Computed values

formula  symmetry  case  method  remark  result  measured
LaScTiIr₂  I4̄m2  -  PBEsol+DMFT  -  maximum PM-phase persistent d-shell moment 0.172 Bohr magnetons; largest instantaneous d-shell moment m_inst 1.576 Bohr magnetons; quasiparticle mass renormalisation 1.069  -
TaCl₃Br  Immm  neutral point defect Brᵢ, 30-atom cell, chemical potentials of the pure elements  r2SCAN+D3(BJ)-ATM  doubtful: it includes the strain energy of another functional's geometry  energy of formation 1.28 eV  -
Ti₃CrPt₁₂  P4/mmm  neutral point defect V_Ti (site 1 of 2), 32 atoms per supercell  r2SCAN meta-GGA  -  mean radial shift ⟨Δr⟩ of the defect's first neighbours (negative if inward) -0.012 Å; maximum host-atom displacement Δr_max 0.177 Å  -
KZnSb  P6̄m2  (112̄0) face, film thickness 4.5 Å  HSE06 hybrid DFT  -  electron affinity (EA) 2.08 eV  -
Ni₅Cu₃In₄  P2/m  point defect Ge_In (next to 3 Cu and 7 Ni), site fraction 1/8  r2SCAN meta-GGA  -  a-axis lattice constant 5.255 Å; cell length b 4.172 Å; cell length c 7.501 Å; mean dopant-site bond length (CN = 10) 2.517 Å; volume change per atom -1.385 %  -
YRhPt₂  P4/mmm  neutral point defect Yᵢ, 32 atoms per supercell  r2SCAN meta-GGA  -  maximum host-atom displacement Δr_max 0.692 Å  -
CoPtB₂  C2/m  -  SG4  -  mean atomic volume 9.1 Å^3/atom  -
W₂Mo₈AlNi  P1̄  -  SevenNet-l3i5 (machine-learned potential)  -  shear modulus (VRH average) 51.80 GPa; E_Hill 144.6 GPa; ω_max(Γ) of the simulation cell 281.7 cm^-1; mixing enthalpy with respect to C2/m WMo₄Al and C2/m WMo₄Ni 6.485 meV/atom; νH 0.396; longitudinal sound speed in the polycrystalline material 5.266 km/s  -
Sr₂IrO₃  Immm  (100) face, film thickness 7.3 Å  HSEsol  -  density of states N(E) averaged over approximately EF ± 0.2 eV 0.251 states/eV per atom  -
Ti₄MoC₄N  R3̄m  neutral point defect Ti_Mo, 40 atoms per supercell  r2SCAN meta-GGA  -  density of states N(E) averaged over approximately EF ± 0.4 eV 0.304 states/eV per atom  -
Ba4Ga  I4/m  -  PET-MAD-S 1.6 (machine-learned potential)  -  elastic modulus C44 9.53 GPa; νH 0.203; longitudinal sound speed in the polycrystalline material 2.466 km/s; transverse elastic wave velocity in the polycrystal 1.505 km/s; elastic-constant Debye temperature TD 134.4 K  -
Nb₈Ge  Fmmm  (110) face, film thickness 8.3 Å  HSE06 hybrid DFT  doubtful: it includes the strain energy of another functional's geometry  surface energy per unit area 2.31 J/m2  -
V₃Ru  Fm3̄m  -  GGA-PBEsol  -  enthalpy of formation -0.29 eV atom⁻¹  -
YScN₂  R3m  neutral point defect V_Sc (site 2 of 4), 48 atoms per supercell  DFT-LDA  doubtful  net spin magnetic moment per cell 0.950 Bohr magnetons  -
K2NaCrH6  Fm-3m  -  GGA-PBEsol  -  mean atomic volume 13.1 Å^3/atom  -
NdFe₄Al₈  I4/mmm  neutral point defect Fe_Al (14-fold site), 26-atom cell, chemical potentials of the pure elements  GGA-PBEsol  -  energy of formation 0.96 eV  -
Ta₅NbN₃  R3  neutral point defect V_Nb, 36 atoms per supercell  SCAN+rVV10  -  density of states N(E) averaged over approximately EF ± 0.4 eV 0.389 states/eV per atom  -
CuInS₂  Pnma  (100) face, film thickness 6.4 Å  GGA-PBEsol  -  electron affinity (EA) 4.48 eV  CuInS2 (chalcopyrite, I-42d): electron affinity = 4.04 eV
Fe3Pt  I4/mmm  (100) surface, 5.5 Å film  PBEsol+DMFT  -  maximum PM-phase persistent d-shell moment 2.657 Bohr magnetons; largest instantaneous d-shell moment m_inst 2.835 Bohr magnetons  -
RbKMg₂BiSb  Imm2  -  WC  -  calculated band gap 0.78 eV  -
ZrRu  Cmcm  -  r2SCAN meta-GGA  -  calculated band gap 0.00 eV  -
ordered Ba₀.₅Sr₀.₅  P6₃/mmc  neutral point defect V_Ba, Ba-rich limit, 36-atom supercell  HSE06 hybrid DFT  doubtful: it includes the strain energy of another functional's geometry  energy of formation 1.01 eV  -
GaSe  C2/m  free-standing 2D crystal, layer count 1  HSE06+D3(BJ)  -  calculated band gap 2.79 eV  GaSe (two tetralayers, P-6m2): band gap = 3.0 eV (few layers, film, 2 layers, 77 K, STS)
ordered ZrS₁.₇₅Se₀.₂₅  Cm  -  PET-OMat-S+D3(BJ) (machine-learned potential)  -  mean atomic volume 22.2 Å^3/atom  -